First-principles data

Calculations on C substituting for N (next to 6 Zr) in HfZr3N4 (Pm-3m) (1 in 32) with r²SCAN yield a unit-cell edge length a of 4.573 Å, an average bond length at the dopant site (6 nearest neighbors) of 2.261 Å and a change in average atomic volume of 0.293 %.
With GGA-PBEsol, we obtain for P-site Se (Se_P) (site 2 of 2) in In3P2As (No. 156) (1 in every 8 substituted) a unit-cell edge length a of 4.247 Å, a unit-cell parameter c of 10.31 Å, an average bond length at the dopant site (4 nearest neighbors) of 2.734 Å and a change in average atomic volume of 2.294 %.
With GGA-PBE, we obtain for F substituting for O (site 3 of 3) in Ta2O5 (Cmmm) (1 in 20) a unit-cell edge length a of 3.893 Å, a b-axis lattice constant of 13.22 Å, a unit-cell parameter c of 3.880 Å, an average bond length at the dopant site (2 nearest neighbors) of 2.100 Å and a change in average atomic volume of 0.946 %.
With GGA-PBE, we obtain for Cu-site Fe (Fe_Cu) in Al2CuNi (No. 8) (11.1% Fe-doped) a unit-cell edge length a of 8.880 Å, a b-axis lattice constant of 2.919 Å, a unit-cell parameter c of 4.160 Å, an average bond length at the dopant site (13 nearest neighbors) of 2.659 Å and a change in average atomic volume of -0.430 %.
With GGA-PBEsol, we obtain for B1 sodium hydride a unit-cell edge length a of 4.792 Å, a ρ of 1.449 g cm⁻³, a mean distance to the closest neighbouring atom of 2.396 Å and a shortest nearest-neighbor distance of 2.396 Å. In experiments on NaH (Fm-3m), a = 4.89 Å (rock salt) and the density is 1.36 g/cm³ (298 K).
Calculations on Zn-site In (In_Zn) (site 1 of 4) in Zn4BeMgSe6 (No. 156) (1 in every 12 substituted) with GGA-PBEsol yield a unit-cell edge length a of 3.978 Å, a unit-cell parameter c of 19.77 Å, an average bond length at the dopant site (4 nearest neighbors) of 2.711 Å and a change in average atomic volume of 2.288 %.
With GGA-PBE, we obtain for tetragonal STO (No. 140) a unit-cell edge length a of 5.555 Å and a unit-cell parameter c of 7.893 Å. Experiment gives it a = 5.507, c = 7.796 Å (50 K).
With GGA-PBE, we obtain for C15 Fe2Hf a unit-cell edge length a of 6.994 Å. Experiment gives it a = 7.028 Å (C15, 298 K).
Calculations on BaSrNb2O6 (Cmmm) with GGA-PBEsol yield a unit-cell edge length a of 8.086 Å, a b-axis lattice constant of 8.086 Å and a unit-cell parameter c of 4.048 Å.
With GGA-PBEsol, we obtain for Zr2N2S (P63/mmc) a unit-cell edge length a of 3.596 Å and a unit-cell parameter c of 12.72 Å. When it is measured, a = 3.602, c = 12.817 Å (powder, diffraction).
With GGA-PBEsol, we obtain for CeLi8O6 (No. 148) a unit-cell edge length a of 5.580 Å and a unit-cell parameter c of 16.02 Å. Measurements on it find a = 5.643, c = 16.027 Å (Li8SnO6 type).
Calculations on NiCu2 (Fm-3m) with LDA yield a unit-cell edge length a of 5.318 Å.
Calculations on Li-site Pb (Pb_Li) (next to 8 Li) in cubic lithium antimonide (16.7% Pb-doped) with GGA-PBE yield a unit-cell edge length a of 6.884 Å, an average bond length at the dopant site (8 nearest neighbors) of 2.991 Å and a change in average atomic volume of 15.79 %.
Calculations on β-gallium(II) selenide with PBE+D3(BJ) yield a unit-cell edge length a of 3.770 Å and a unit-cell parameter c of 15.96 Å. In experiments on it, a = 3.755 Å (β (GaS type), β assignment uncertain).
With GGA-PBE, we obtain for H2NiSO5 (No. 15) a unit-cell edge length a of 6.760 Å, a b-axis lattice constant of 7.814 Å, a unit-cell parameter c of 7.493 Å, a ρ of 3.236 g cm⁻³, a mean distance to the closest neighbouring atom of 1.391 Å and a β angle of the conventional unit cell of 116.4 deg. Measurements on it find a = 6.829, b = 7.605, c = 7.463 Å (monoclinic kieserite type (alpha), single crystal, 293 K, C2/c setting, single-crystal XRD, on the paper's own axes) and a density of 3.357 g/cm³ (monoclinic, 293 K, X-ray density, powder X-ray diffraction).
Calculations on AlHf6SiC4 (No. 187) with GGA-PBE yield a unit-cell edge length a of 3.293 Å and a unit-cell parameter c of 19.16 Å.